{"compound": "Co₂SiGe", "space_group": "Cm", "system": "uniaxial strain ∥ [001]: +1.6%", "method": "vdW-DF3-opt2", "calculated band gap [eV]": 0.00}
{"compound": "RbK₂Cu₃Bi₂", "space_group": "R-3m", "method": "DFT-r2SCAN", "enthalpy of formation [eV per atom]": -0.18}
{"compound": "Np", "space_group": "P4/nmm", "method": "CHGNet 0.3.0 (machine-learned potential)", "bulk modulus B_0 [GPa]": 250, "observed": "Np (Pnma): bulk modulus 118 GPa (295 K, energy-dispersive X-ray diffraction in a diamond anvil cell to 52 GPa)"}
{"compound": "NaLiInGaS₄", "space_group": "C2", "method": "MACE-MPA-0 (machine-learned potential)", "polycrystalline shear wave velocity [km/s]": 2.086, "Debye temperature Θ_D from the average sound velocity [K]": 241.2}
{"compound": "Al₃NbMo₄", "space_group": "P4/mmm", "method": "mTASK", "density of states N(E) averaged over approximately E_F ± 0.2 eV [states/eV per atom]": 0.507}
{"compound": "ZnSnS", "space_group": "P2₁/m", "method": "DFT-PBEsol", "remark": "without LO-TO splitting", "ω_max(Γ) [1/cm]": 265}
{"compound": "GaBiSe2Te", "space_group": "P3m1", "method": "DFT-r2SCAN", "remark": "doubtful: it includes the strain energy of another functional's geometry", "enthalpy of formation [eV per atom]": -0.35}
{"compound": "NiRu₃Co₂", "space_group": "Amm2", "system": "+1.5% equibiaxial strain in (100)", "method": "DFT-PBEsol", "volume per atom [Å^3/atom]": 12.1}
{"compound": "Cs₂USe₄", "space_group": "I4/mmm", "method": "DFT-PBEsol", "stiffness matrix element C13 [GPa]": 8.69, "stiffness matrix element C33 [GPa]": 35.33, "stiffness matrix element C44 [GPa]": 3.44, "Poisson's ratio (Voigt–Reuss–Hill average)": 0.316}
{"compound": "Na₂VS₂F", "space_group": "C2/m", "system": "under +3.38% shear between [010] and [100]", "method": "optPBE-vdW", "density of states N(E) averaged over approximately E_F ± 0.4 eV [states/eV per atom]": 0.431, "maximum site-projected spin moment [μ_B]": 1.518}
{"compound": "Fe3Co4Pd", "space_group": "Pm", "system": "+1.5% biaxial strain in the (001) plane, other dimensions held", "method": "DFT-PBEsol", "avg. NN distance r_NN [Å]": 2.427, "shortest bond length from Pd to its first coordination sphere [Å]": 2.558, "distance from Pd to its farthest first-shell neighbor [Å]": 3.032}
{"compound": "MoGeO₂", "space_group": "P3m1", "system": "using the MoSnO₂ cell parameters", "method": "rev-vdW-DF2", "R(589 nm) [%]": 73.27, "real part of the complex refractive index at 589 nm": 1.225, "extinction coefficient at 589 nm": 3.657, "real part of the complex refractive index at 193 nm": 2.386, "extinction coefficient at 193 nm": 1.425}
{"compound": "Pb₄ZnS₄Te", "space_group": "I4/m", "method": "MACE-MPA-0 (machine-learned potential)", "lowest zone-center optical phonon frequency (negative if imaginary) [1/cm]": -63.52}
{"compound": "NaLa₂Se₃", "space_group": "P-3m1", "method": "DFT-HSE06", "calculated band gap [eV]": 0.00}
{"compound": "Fe₅CoPt₆", "space_group": "Immm", "method": "GAM", "remark": "doubtful: it includes the strain energy of another functional's geometry", "enthalpy of formation [eV per atom]": -0.23}
{"compound": "VFe₂Ni₃", "space_group": "P4/mmm", "system": "+1.6% equibiaxial strain in (001)", "method": "DFT-r2SCAN", "density of states N(E) averaged over approximately E_F ± 0.2 eV [states/eV per atom]": 0.677, "electron spin polarization in an energy window around E_F [%]": -23.90, "maximum site-projected spin moment [μ_B]": 2.874}
{"compound": "Ba₂CaF₆", "space_group": "I4/mmm", "method": "TASK", "electron effective mass [m_0]": 0.87}
{"compound": "Lu₃O₄At", "space_group": "P4/mmm", "method": "DFT-r2SCAN", "electron effective mass [m_0]": 0.71}
{"compound": "ZnInGaSe₃Te", "space_group": "P1", "system": "+2.4% strain along [100], no Poisson relaxation", "method": "PET-OMAD-S (machine-learned potential)", "strain energy E_s [meV/atom]": 2.302, "tension-positive uniaxial stress [GPa]": 1.139}
{"compound": "NbPt₃", "space_group": "Pmmn", "system": "+1% biaxial strain parallel to (001), zero out-of-plane strain", "method": "PET-OMAD-S (machine-learned potential)", "strain energy E_s [meV/atom]": 5.391, "half-trace of the in-plane stress tensor (compression negative) [GPa]": 5.478}
{"compound": "Nb₂Se", "space_group": "P4/nmm", "method": "r²SCAN+rVV10", "remark": "doubtful: it includes the strain energy of another functional's geometry", "enthalpy of formation [eV per atom]": -0.63}
{"compound": "Ga₂Al₅P₄Bi₃", "space_group": "R3m", "method": "DFT-r2SCAN", "stiffness matrix element C33 [GPa]": 133.8, "stiffness matrix element C44 [GPa]": 30.10, "Poisson's ratio (Voigt–Reuss–Hill average)": 0.264, "longitudinal wave velocity of the polycrystalline aggregate [km/s]": 4.746, "polycrystalline shear wave velocity [km/s]": 2.687, "Debye temperature Θ_D from the average sound velocity [K]": 304.3}
{"compound": "Ni₃Au₃Ga₂", "space_group": "Pmmm", "method": "DFT-HSE06", "volume per atom [Å^3/atom]": 14.0}
{"compound": "Cu2Ga4AsPSe4", "space_group": "C222", "method": "PET-OMAD-S (machine-learned potential)", "remark": "without LO-TO splitting", "ω_max(Γ) [1/cm]": 346}
{"compound": "VNiGa", "space_group": "P6₃/mmc", "method": "DFT-r2SCAN", "bulk modulus B_0 [GPa]": 187}
{"compound": "SnS", "space_group": "P6₃mc", "method": "DFT-PBEsol", "relative total energy (Imm2 phase taken as zero) [meV/atom]": 133.1}
{"compound": "Si₃GeSn₂", "space_group": "P3m1", "system": "-1% equibiaxial strain in (0001)", "method": "DFT-HSE06", "calculated band gap [eV]": 0.00}
{"compound": "BaSr₂MgTe₄", "space_group": "Cmmm", "system": "P2/m ordering, 62% unlike pairs", "method": "DFT-PBEsol", "volume per atom [Å^3/atom]": 34.8}
{"compound": "RbScS₂", "space_group": "P6₃/mmc", "system": "using the CsScS₂ cell parameters", "method": "DFT-HSE06", "calculated E_g^dir [eV]": 3.262}
{"compound": "Sr2RuPt3Si4", "space_group": "P-4m2", "method": "DFT-r2SCAN", "volume per atom [Å^3/atom]": 18.0}
{"compound": "Ba₂InBiP", "space_group": "P2₁/m", "system": "under an applied pressure of 0.5 GPa", "method": "DFT-PBEsol", "volume per atom [Å^3/atom]": 34.8}
{"compound": "Sr2CN2Cl2", "space_group": "P-3m1", "method": "mTASK", "electron effective mass [m_0]": 1.36}